DFT results

[MACE-MPA-0 (machine-learned potential)] Co4PdCu in Cm, No. 8: volume per atom = 12.0 Å³ per atom
[PET-MAD-S 1.6+D3(BJ) (machine-learned potential)] C6H9FO4 in P212121, No. 19, at 6 GPa: volume per atom = 7.0 Å³ per atom [expt.: C6H9FO4 (P212121) at ambient pressure: volume 8.98 Å³/atom (150 K, diffraction)]